| compound | space group | case | functional | remark | result | measured |
|---|---|---|---|---|---|---|
| β-Ge₃N₄ (0001) | P6₃/m, no. 176 | 6.2 Å film | DFT (PBE) | - | ionization potential 6.2 eV | - |
| AlGa₃SbAs₃ | R3m, no. 160 | - | GFN1-xTB (tight binding) | - | volume 25 Å³/atom | - |
| Cd₃Hg₃SeS₂Te₃ | Cm, no. 8 | - | DFT (PBE) | - | formation energy from the elements -0.4 eV per atom | - |
| Pt₂Si₃ | P6₃/mmc, no. 194 | neutral V_{Pt} defect, 30-atom cell | DFT (PBE) | - | average nearest-neighbor outward relaxation at the defect site -0.140 Å; maximum host-atom displacement 0.750 Å | - |
| eta-TiNi₃ (0001) | P6₃/mmc, no. 194 | 10.3 Å film | DFT (PBEsol) | - | mean nearest-neighbour distance 2.450 Å; slab thickness d between the centres of the outermost atoms 8.146 Å; shortest interatomic distance d_min 2.425 Å | - |
| Ge₂SiC | R3m, no. 160 | - | DFT (LDA) | - | mean density of states in a window of roughly ±0.2 eV centred on EF 0.143 states/eV per atom; mean Fermi velocity ⟨vF⟩ 4.461 10⁵ m/s | - |
| Ga₂AlN₂P | P3m1, no. 156 | neutral V_{Ga} defect (site 1 of 4), 36-atom cell, from the pure elements | SevenNet-0 (machine-learned potential) | - | formation energy -1.2 eV | - |
| Ga₄AlAs₄Sb | Imm2, no. 44 | - | PET-OMat-S (machine-learned potential) | - | bulk modulus B0 57 GPa | - |
| GaScO₃ (001) | C2/m, no. 12 | 11.7 Å film | DFT (LDA) | - | ionization potential 6.9 eV | - |
| ZrTi2N3 | P-3m1 | (10-10) surface, 5.3 Å film | BLYP | - | E_vac − EF 3.3 eV | - |
| beta-Si₃N₄ (0001) | - | 7.3 Å film | DFT (PBEsol) | - | electron affinity (EA) 3.9 eV | Si3N4 (amorphous): electron affinity = 2.1 eV |
| Zn₃Si₂GeN₆ (101̄0) | P31m, no. 157 | 9.4 Å film | DFT (PBE) | - | ionization potential 5.1 eV | - |
| Heusler TiNi₂Al (110) | - | 6.3 Å film | DFT (LDA) | - | mean density of states in a window of roughly ±0.2 eV centred on EF 0.658 states/eV per atom | - |
| Sb₂OS₂ | C2/m, no. 12 | two-dimensional structure, 1 layer | SCAN | - | ionization potential 5.6 eV | - |
| ZrTiSe4 | P2/m | - | PBE+SOC | - | mean density of states in a window of roughly ±0.2 eV centred on EF 0.216 states/eV per atom | - |
| RhCo (112̄0) | P6̄m2, no. 187 | 9.2 Å film | DFT (PBEsol) | - | near-EF spin polarization -37.00 %; highest spin magnetic moment among all atomic sites 2.104 Bohr magnetons | - |
| HfTaSi2 | R-3m | - | DFT (PBEsol) | - | mean density of states in a window of roughly ±0.2 eV centred on EF 0.539 states/eV per atom; mean Fermi velocity ⟨vF⟩ 4.730 10⁵ m/s | - |
| MgTa2O6 | P42/mnm | (100) surface, 4.7 Å film | DFT (PBEsol) | - | surface energy 1.2 J m-2 | - |
| SnGe3 | P3m1 | Sb substituting for Ge (next to 1 Ge and 3 Sn), 1 in 27 | DFT (r2SCAN) | doubtful: it includes the strain energy of another functional's geometry | substitution energy E_sub 0.6 eV | - |
| K₆InAs₃ | P2₁/m, no. 11 | - | r2SCAN+D3(BJ)-ATM | doubtful: it includes the strain energy of another functional's geometry | formation energy from the elements -0.6 eV per atom | - |
| ordered Hf₀.₇₅Zr₀.₂₅O₂ | P4̄m2, no. 115 | Bi_{Hf} defect (site 1 of 2), 16.7% Bi | DFT (PBEsol) | doubtful | net spin magnetisation per cell 0.372 Bohr magnetons; highest spin magnetic moment among all atomic sites 0.079 Bohr magnetons | - |
| HfTa₃ (010) | Cmmm, no. 65 | 7.1 Å film | DFT (LDA) | - | mean density of states in a window of roughly ±0.2 eV centred on EF 1.570 states/eV per atom | - |
| Pd | - | - | DFT (PBE) | - | mean density of states in a window of roughly ±0.2 eV centred on EF 2.127 states/eV per atom; mean Fermi velocity ⟨vF⟩ 2.866 10⁵ m/s | - |
| MnP-type PtGe | Pnma | (010) surface, 9.2 Å film | DFT (PBEsol) | - | mean nearest-neighbour distance 2.464 Å; slab thickness d between the centres of the outermost atoms 7.536 Å; shortest interatomic distance d_min 2.417 Å | - |
| AgPS₃ (010) | C2/m, no. 12 | 13.5 Å film | DFT (PBEsol) | - | mean nearest-neighbour distance 2.125 Å; slab thickness d between the centres of the outermost atoms 13.45 Å; shortest interatomic distance d_min 1.968 Å | - |
| CsRbNaScF₆ | F4̄3m, no. 216 | - | DFT (LDA) | doubtful | reciprocal of the direction-averaged inverse hole effective mass 4.125 m_0; maximum phonon frequency at Γ (simulation cell) 520.4 cm^-1 | - |
| orthorhombic GeS | Pnma, no. 62 | two-dimensional structure, 1 layer | HSE06@PBE | - | computed Eg 2.3 eV | GeS (Pnma): band gap = 1.6 eV (nanostructure, 60 layers, absorption edge) |
| Cu (001) | - | 8.9 Å film | EAM (force field) | - | surface energy 1.3 J m-2 | Cu (fcc, Fm-3m): mean surface energy = 1.7 J/m² |
| In₃Ga₂AlN₆ | Cm, no. 8 | neutral Ga_{In} defect (site 1 of 3), 36-atom cell, from the pure elements | DFT (r2SCAN) | - | formation energy -1.3 eV | - |
| PbSnSSe | R3m, no. 160 | - | WC | - | formation energy from the elements -0.6 eV per atom | - |
| alpha-PbO2-type TiO₂ (001) | - | 7.4 Å film | SCAN | - | electron affinity (EA) 4.5 eV | TiO2 (phase not stated): electron affinity = 4.1 eV (from conduction band minimum versus vacuum) |
| CrTaN₂ | Cm, no. 8 | - | DFT (PBEsol) | not the ground state | shortest interatomic distance d_min 2.048 Å | - |